Computed values

1. tetragonal NiIn4Cu2 (No. 139): DFT (PBEsol) (remark: without LO-TO splitting) top optical phonon 205 cm-1
2. hexagonal ScGa2 (No. 191): BEEF-vdW (remark: without LO-TO splitting) top optical phonon 224 cm-1
3. tetragonal TiPd6In (No. 123): r2SCAN meta-GGA volume 15.4 Å³/atom
4. cubic ZrIrCoAl (No. 216), (001) plane strained biaxially by +2.4%, remaining dimensions unchanged: HSE06 hybrid DFT density of states within about 0.2 eV of the Fermi level 0.220 states/eV per atom, spin polarisation near the Fermi level 99.98 %, largest spin moment on one atom 1.666 μB, energy relative to the unstrained cell 20.82 meV/atom, mean in-plane stress, positive in tension 8.708 GPa
5. orthorhombic PbZn3SSe3 (No. 25): r2SCAN meta-GGA density 5.535 g/cm³, mean distance to the nearest neighbour 2.491 Å, lattice constant a 4.036 Å, lattice constant b 8.883 Å, lattice constant c 5.626 Å, mean distance from the Zn site to its 4 nearest neighbours 2.453 Å
6. rhombohedral TeS2 (No. 166), (0001) in-plane biaxial strain of -1%: vdW-DF3-opt2 (remark: without LO-TO splitting) top optical phonon 302 cm-1
7. rhombohedral NaLuS2 (No. 166), (0001) in-plane biaxial strain of -3%: DFT (PBEsol) energy relative to the unstrained cell 16.12 meV/atom, mean in-plane stress, positive in tension -4.237 GPa
8. orthorhombic Cd2Zn3S2Se3 (No. 44), (001) in-plane biaxial strain of +1.5%: r2SCAN meta-GGA volume 23.9 Å³/atom
9. cubic La2CdSi (No. 225): DFT (PBEsol) bulk modulus 61 GPa
10. rhombohedral Sc2SbS (No. 166): DFT (PBEsol) bulk modulus 88 GPa
11. rutile NbO2 (No. 136): LAK density of states within about 0.2 eV of the Fermi level 0.442 states/eV per atom
12. tetragonal FeIr2Cd3 (No. 123), in the unit cell of FeIr2Al3: HSE06 hybrid DFT (remark: without LO-TO splitting) top optical phonon 340 cm-1
13. Sr2PdO4 (Cmmm): r2SCAN+D3(BJ) (remark: doubtful) static permittivity 11.5
14. cubic IrAgCuGa (No. 216): DFT (PBEsol) energy of formation -0.06 eV/atom
15. rhombohedral Zr2WC2 (No. 160), in the unit cell of Ti2WC2: rVV10 density of states within about 0.2 eV of the Fermi level 0.501 states/eV per atom
16. orthorhombic CoNiAgIr (No. 25): r2SCAN+rVV10 density of states within about 0.2 eV of the Fermi level 0.995 states/eV per atom, mean Fermi velocity 2.667 10⁵ m/s, spin polarisation near the Fermi level -56.48 %, largest spin moment on one atom 2.136 μB
17. AgCu2Cl4 (I-4): r2SCAN meta-GGA calculated band gap 0.00 eV
18. Sc2InAlN4 (C2/m), -2.4% uniaxial strain along [100]: DFT (PBEsol) calculated smallest direct gap 1.934 eV
19. monoclinic Nb2Ta3 (No. 12), in the unit cell of Nb2Mo3: rSCAN calculated band gap 0.00 eV
20. orthorhombic MgPb2Sn2S5 (No. 44), in the unit cell of MgPb2Sn2Se5: DFT (PBEsol) (remark: without LO-TO splitting) top optical phonon 235 cm-1
21. tetragonal LaCo2Ga2B (No. 123), strained +3.38% in shear between [100] and [001]: PET-OMat-S (machine-learned potential) (remark: without LO-TO splitting) top optical phonon 528 cm-1
22. tetragonal TiCl4 (No. 121): HSE06+BSE binding energy of the lowest direct exciton 2.727 eV, energy of the lowest bright exciton 2.453 eV
23. trigonal CuAuTe2 (No. 156): SevenNet-l3i5 (machine-learned potential) energy of formation 0.00 eV/atom
24. KSiH3 (P21/m): PET-OMAD-S (machine-learned potential) lowest optical phonon at the zone centre (negative if imaginary) 69.28 cm⁻¹
25. tetragonal Rh5Cu (No. 123), at 4 GPa: MACE-MPA-0 (machine-learned potential) (remark: without LO-TO splitting) top optical phonon 231 cm-1
26. trigonal HfTaGaC (No. 164), (11-20) in-plane biaxial strain of -0.5%: OFR2 calculated band gap 0.00 eV
27. TiV2C2 (Immm): r2SCAN meta-GGA energy of formation -0.78 eV/atom
28. orthorhombic InGaSe2 (No. 31): DFT (PBEsol) (remark: doubtful) mean electronic relative permittivity 13.92, long-wavelength refractive index (mean over directions) 3.731
29. cubic KTaO3 (No. 221), strained +5.4% in shear between [001] and [110]: BLYP energy relative to the unstrained cell 11.92 meV/atom, shear stress 5.303 GPa
30. Cs4Bi3SbN4 (Cm): DFT (PBEsol) (remark: doubtful: the cell isn't fully relaxed) longitudinal speed of sound in a polycrystal 1.883 km/s, transverse speed of sound in a polycrystal 1.030 km/s, elastic Debye temperature 103.5 K
31. cubic BAs (No. 225): HSE06 hybrid DFT calculated band gap 0.00 eV; vs experiment: BAs (zincblende, F-43m): band gap = 1.83 eV (single crystal, UV-Vis transmission)
32. Ge4SnSSe4 (R3m), +2.25% uniaxial strain along [1-100]: HSE06 hybrid DFT volume 23.9 Å³/atom